DFT results

crystal & symmetry & system & functional & remark & result & measured \\
\hline
ZnCd2MgTe4 & Amm2, No. 38 & - & r2SCAN+D4 & - & theoretical lowest direct bandgap 1.491 eV & - \\
Ba4SeS2Te & Pmmm, No. 47 & - & PET-MAD-S 1.6 (machine-learned potential) & - & lowest optical phonon frequency at Γ (imaginary shown as negative) 46.81 cm^-1 & - \\
RuCuAl2 & P63mc & - & DFT-HSE06 & - & enthalpy of formation -0.4 eV per atom & - \\
ScIr2Ga & Fm-3m & +1% biaxial strain in the (110) plane & SevenNet-l3i5 (machine-learned potential) & without LO-TO splitting & ω_max(Γ) 227 cm^-1 & - \\
B1 sodium bromide & - & +2% uniaxial strain along [110], other dimensions held & rSCAN & - & hole effective mass (harmonic mean over directions) 1.117 m0 & - \\
PtYLaGe & Amm2, No. 38 & - & DFT-r2SCAN & - & electron-phonon coupling strength λ 0.288; electron mean free path (EMFP) at 300 K 8.251 nm & - \\
ZnNiPtCd & I-4m2, No. 119 & - & DFT-r2SCAN & - & ρ(300 K) 5 μΩ·cm & - \\
NbRb2SeCl5 & I4mm, No. 107 & at 2 GPa & DFT-PBEsol & - & lowest optical phonon frequency at Γ (imaginary shown as negative) 34.82 cm^-1 & - \\
InNbO4 & P2/c & - & DFT-r2SCAN & - & unit-cell edge length a 4.862 Å; lattice parameter b 5.804 Å; lattice constant c 5.158 Å; volumetric mass density 6.201 g/cc; mean nearest-neighbor separation 1.956 Å; conventional-cell β 91.03 degrees & a = 4.836, b = 5.771, c = 5.144 Å (powder X-ray diffraction, on the paper's own axes) \\
Al2PtRu2Ti & Cmmm, No. 65 & - & optPBE-vdW & - & bulk modulus B0 201 GPa & - \\
RuTiK2O6 & Fm-3m, No. 225 & - & DFT-HSE06 & - & lowest optical phonon frequency at Γ (imaginary shown as negative) 196.9 cm^-1 & - \\
CsPbCO3F & P-6m2 & - & DFT (LDA) & doubtful: it includes the strain energy of another functional's geometry & enthalpy of formation -2.1 eV per atom & - \\